Computed values

Task: estimate the PET-OMat-S (machine-learned potential) result for Li2TaSbO6 (No. 83).
Answer: c44 70.42 GPa

Task: estimate the revTPSS result for Cd2SSe (No. 156) (remark: doubtful: it includes the strain energy of another functional's geometry).
Answer: enthalpy of formation -0.55 eV atom⁻¹

Task: estimate the PBE result for Ta3Nb3C2N4 (No. 8).
Answer: near-Fermi-level density of states (DOS, window half-width ≈ 0.4 eV) 0.336 states/eV per atom

Task: estimate the PET-OMat-S (machine-learned potential) result for SbAlNAs (No. 156).
Answer: c44 9.43 GPa, ν (Hill average) 0.396, polycrystalline longitudinal sound velocity 4.223 km/s, vt (polycrystal) 1.754 km/s and Debye characteristic temperature from elastic data 214.5 K

Task: estimate the rSCAN result for InAlAsSb (No. 156).
Answer: atomic volume 28.9 A^3/atom

Task: estimate the r2SCAN result for Si2CGe (No. 115).
Answer: atomic volume 15.1 A^3/atom

Q: What does PBE give for Al2PAs (No. 156) (pressure: 0.5 GPa)?
A: The atomic volume is 22.0 A^3/atom.

Q: What does optB88-vdW give for AuAgSn8 (No. 21)?
A: The enthalpy of formation is -0.03 eV atom⁻¹.

Task: estimate the MS2 result for ScNbO4 (No. 115).
Answer: enthalpy of formation -3.04 eV atom⁻¹

Q: What does RPBE give for In2Au2O3Te3 (No. 5) (remark: doubtful: it includes the strain energy of another functional's geometry)?
A: The enthalpy of formation is -0.37 eV atom⁻¹.

Task: estimate the PBE result for CuZnTi2O6 (No. 146) (remark: doubtful).
Answer: near-Fermi-level density of states (DOS, window half-width ≈ 0.2 eV) 0.411 states/eV per atom and maximum local spin moment 0.591 Bohr magnetons

Task: estimate the MACE-MPA-0 (machine-learned potential) result for MoFe2Al (No. 225) (remark: without LO-TO splitting).
Answer: highest optical phonon frequency at Γ 344 1/cm

Task: estimate the PBEsol result for normal spinel MnGa2O4 (+3% strain applied along the [110] axis).
Answer: ρ_calc 5.668 g/cm3, average distance from each atom to its closest neighbor 1.996 Å, minimum first-shell distance around Mn 2.019 Å, longest Mn bond length in the first coordination shell 2.029 Å and mean strain normal to the load axis -1.013 %

Q: What does PBE give for HfZrTiN3 (P3m1)?
A: The atomic volume is 11.2 A^3/atom.

Q: What does r²SCAN+D3(BJ) give for SiPCl (No. 1) (+1.6% strain applied along the [001] axis)?
A: The calculated band gap Eg is 0.91 eV.

Task: estimate the PBE result for CsSbSe2 (No. 13).
Answer: electron band mass 0.59 m_0

Task: estimate the PBEsol result for Rb2KInF6 (Fm-3m).
Answer: mh* (harmonic average over directions) 2.105 m_0

Task: estimate the SevenNet-l3i5 (machine-learned potential) result for Pb2HfNbO6 (No. 160) (remark: without LO-TO splitting).
Answer: highest optical phonon frequency at Γ 711 1/cm

Task: estimate the PBE result for a sheet of CoCrCl6.
Answer: EA 5.12 eV

Q: What does rSCAN give for TiIrCo2 (No. 123) (under biaxial strain of +1% in the (110) plane)?
A: The near-Fermi-level density of states (DOS, window half-width ≈ 0.2 eV) is 0.990 states/eV per atom and the mean Fermi speed is 3.124 10⁵ m/s.

Q: What does PET-OMat-S (machine-learned potential) give for Ir2PtNiSi4 (No. 38) (under biaxial strain of -1.2% in the (010) plane)?
A: The atomic volume is 13.5 A^3/atom.

Q: What does r2SCAN give for PtCu (No. 194) (remark: doubtful: it includes the strain energy of another functional's geometry)?
A: The enthalpy of formation is -0.17 eV atom⁻¹.

Task: estimate the MACE-MPA-0 (machine-learned potential) result for CaGaAlTe4 (No. 23).
Answer: lowest optical phonon frequency at Γ (imaginary shown as negative) 42.56 1/cm

Q: What does PBEsol give for MgGeNP (No. 156) (-1% strain applied along the [11-20] axis)?
A: The atomic volume is 16.6 A^3/atom.

Q: What does PBE give for Fe2PtCo (No. 47)?
A: The magnetization M is 1.90 μB per atom.

Q: What does AM05 give for KTiSe2 (No. 160)?
A: The magnetization M is 0.17 μB per atom.

Task: estimate the PBE result for LiCo6P4 (No. 187) (under biaxial strain of -3% in the (11-20) plane).
Answer: unit-cell parameter a 6.430 Å, unit-cell edge length c 3.230 Å, ρ_calc 6.776 g/cm3, average distance from each atom to its closest neighbor 2.213 Å, minimum first-shell distance around Co 2.124 Å and longest Co bond length in the first coordination shell 2.634 Å

Task: estimate the PBE result for gamma′-WCo3.
Answer: ρ_calc 12.90 g/cm3, average distance from each atom to its closest neighbor 2.541 Å, unit-cell parameter a 3.594 Å and W-site bond length averaged over the 12 nearest neighbours 2.541 Å

Task: estimate the PBEsol result for FeCoPt2 (No. 47).
Answer: unit-cell parameter a 2.672 Å, cell parameter along the b axis 3.685 Å, unit-cell edge length c 5.357 Å, ρ_calc 15.90 g/cm3 and average distance from each atom to its closest neighbor 2.637 Å

Q: What does MACE-MPA-0 (machine-learned potential) give for Ta3NbN4 (P3m1) (remark: without LO-TO splitting)?
A: The highest optical phonon frequency at Γ is 458 1/cm.

Q: What does PBEsol give for KBiO2 (No. 166) (pressure: 5 GPa)?
A: The calculated band gap Eg is 0.90 eV.

In experiments on Ni (Fm-3m), the ordered moment is 0.6 μB (for Ni, reduced to saturation at 0 K).
Task: estimate the PBE result for body-centered cubic Ni.
Answer: near-Fermi-level density of states (DOS, window half-width ≈ 0.2 eV) 1.625 states/eV per atom, mean Fermi speed 2.775 10⁵ m/s, electron spin polarization in an energy window around EF -56.28 % and maximum local spin moment 0.552 Bohr magnetons